| Formula | Symmetry | Case | lab value | Functional | Remark | Result |
|---|---|---|---|---|---|---|
| Ag-Ru compound Ag₃Ru₄ | R-3m | - | - | vdW-DF2 | - | cell volume per atom 17.1 Å³ per atom |
| NbCo4Al | F-43m | - | - | HSE06 | - | min. optical phonon freq. at Γ (imag. as negative) -35.59 cm-1 |
| La2SnBr2 | R-3m | -2% biaxial strain in the (0001) plane | - | r2SCAN+D3(BJ) | - | ΔE vs. the undeformed cell 6.077 meV/atom; half-trace of the in-plane stress tensor (compression negative) -1.370 GPa |
| lanthanum niobium oxide La₃NbO₇ | Cmcm | +2.4% strain along the [010] axis, no transverse cell relaxation | unstrained La3NbO7 (phase not stated): band gap = 3.9 eV (powder) | HSE06 | - | computed energy gap 4.51 eV |
| barium hafnium bismuth oxide Ba₂HfBiO₆ | C2/m | - | - | PBEsol | - | formation energy -2.59 eV per atom |
| SbF₃ | P6₃/mmc | - | - | LDA | - | harmonic average of the effective mass of holes over crystal directions 1.698 m_e |
| Mo-Mn-Fe-Zn compound MoMnFeZn | F-43m | - | - | r2SCAN | doubtful | Debye temperature ΘD from the average sound velocity 364.4 K |
| MgHg2Cd2Te5 | R3m | - | - | PET-OMAD-S (machine-learned potential) | - | cell volume per atom 34.2 Å³ per atom |
| Mn-Fe compound MnFe | Pmma | - | - | PBEsol | - | computed energy gap 0.00 eV |
| Mg₂Cd₃S₄Se | Imm2 | constrained to the Mg₂Zn₃S₄Se lattice | - | HSE06 | - | computed direct gap Eg,dir 3.145 eV |
| In-Mn-Rh compound InMn₂Rh₃ | P4/mmm | -0.8% uniaxial strain parallel to [001] | - | PBEsol+DMFT | - | largest long-lived d-shell local moment in the paramagnetic state 3.821 μB; largest instantaneous d-shell magnetic moment 3.948 μB |
| UPTe | P4/nmm | - | UPTe (I4/mmm): saturation moment per atom = 0.4567 μB (5 K, spontaneous moment from easy-axis magnetisation) | WC | - | net magnetization 0.54 μ_B/atom |
| Al6MoO12 | R-3 | - | - | PBEsol0 | - | computed direct gap Eg,dir 4.809 eV; G_VRH 130.2 GPa; VRH-averaged elastic modulus E 333.0 GPa; single-crystal elastic constant C11 420.9 GPa; single-crystal elastic constant C12 148.6 GPa; single-crystal elastic constant C13 180.6 GPa |
| rubidium gold tin germanide Rb₂Au₆SnGe | R3m | - | - | r2SCAN | - | computed direct gap Eg,dir 0.245 eV |
| Rh-Cu-Ni compound Rh₈CuNi | P4/mmm | - | - | LDA | - | density of states within about 0.2 eV of the Fermi energy 1.401 states/eV per atom |
| lead mercury sulfide PbHg₄S₅ | I-4m2 | - | - | AM05 | - | me* 0.13 m_e |
| CdGeO₃ | R-3c | - | CdGeO3 (C2/c): volume = 12.98 Å³/atom (diffraction) | r2SCAN | - | cell volume per atom 10.4 Å³ per atom |
| NaGaSbH | P6₃mc | - | - | PBEsol | - | imaginary part of the refractive index at 193 nm 2.176 |
| manganese germanide Mn₈Ge | I4/mmm | biaxially strained by -1.6% in the (001) plane | - | PET-OMat-S (machine-learned potential) | - | ΔE vs. the undeformed cell 3.668 meV/atom; half-trace of the in-plane stress tensor (compression negative) -3.733 GPa |
| Mn-Pd compound Mn₇Pd₉ | I4/mmm | biaxially strained by +2.4% in the (110) plane | - | BEEF-vdW | not the ground state | net magnetization 1.95 μ_B/atom |
| Co5Cu2Al7 | Cmmm | - | - | PET-OMat-S (machine-learned potential) | - | formation energy -0.48 eV per atom |
| yttrium chromium platinum silicide Y₂CrPt₃Si₄ | P-4m2 | - | - | PBEsol | - | density of states within about 0.2 eV of the Fermi energy 0.379 states/eV per atom; spin polarisation near the Fermi level 1.04 %; G_VRH 63.18 GPa; VRH-averaged elastic modulus E 167.6 GPa; single-crystal elastic constant C11 238.9 GPa; single-crystal elastic constant C12 105.2 GPa |
| Cu-Cd-Al compound Cu₄CdAl | C2/m | - | - | PET-OMAD-S (machine-learned potential) | - | min. optical phonon freq. at Γ (imag. as negative) 54.98 cm-1 |
| scandium selenide Sc₂Se₃ | Fddd | +3% strain along the [001] axis, no transverse cell relaxation | - | LDA | - | harmonic average of the effective mass of holes over crystal directions 0.337 m_e |